DFT results

crystal & symmetry & case & experiment & functional & remark & calculated smallest direct gap [eV] \\
\hline
type-VIII clathrate Si & - & - & Si (phase not stated): smallest direct gap 3.4 eV (4 K) & HSE06@PBE & - & 2.005 \\
Ag2PbSnTe4 & I-4 & - & - & MS2 & doubtful: the gap is so narrow that the bands may be crossed or inverted & 0.765 \\
K4OI2 & I4/mmm & - & - & DFT-PBE & - & 1.262 \\
AgLiTaNbO6 & R3 & - & - & DFT-r2SCAN & - & 2.597 \\
MgHfS$_3$ & P4mm & - & - & DFT-PBEsol & - & 1.127 \\
ordered Ge$_{0.125}$Si$_{0.875}$ & Amm2 & at a pressure of 3 GPa & - & DFT (LDA) & - & 0.538 \\
LaBiGa2O6 & R32 & - & - & RPBE & - & 2.349 \\
Zn$_5$HgS$_6$ & P3m1 & - & - & HSE06@PBE & - & 2.038 \\
SnGe$_3$S$_2$Se$_2$ & Pm & uniaxial strain ∥ [010]: -1.2% & - & DFT-PBEsol & - & 0.987 \\
ordered MoS$_{0.5}$Se$_{1.5}$ & P3m1 & +1.5% biaxial strain parallel to (0001) & - & HSE06@PBE & - & 1.495 \\
Ba$_3$In$_2$O$_3$Se$_3$ & Imm2 & - & - & PBE+D3 & - & 0.356 \\
MgZnO2 & R-3m & - & MgZnO2 (alloy, P63mc): band gap 4.5 eV (film) & revPBE+D3(BJ) & - & 3.009 \\